Computed values

BeI2 [Ibam] | HSE06+D3 | volume: 32 Å³/atom [experiment: volume = 34.29 Å³/atom (diffraction)]
Sr2Ta5Fe4Co2Sb5S2 [I-4m2] | r2SCAN | volume: 18 Å³/atom
Y4Sn2Se5 [Immm] | r2SCAN | volume: 27 Å³/atom
cubic Hf2Ir [No. 227] | r2SCAN | volume: 20 Å³/atom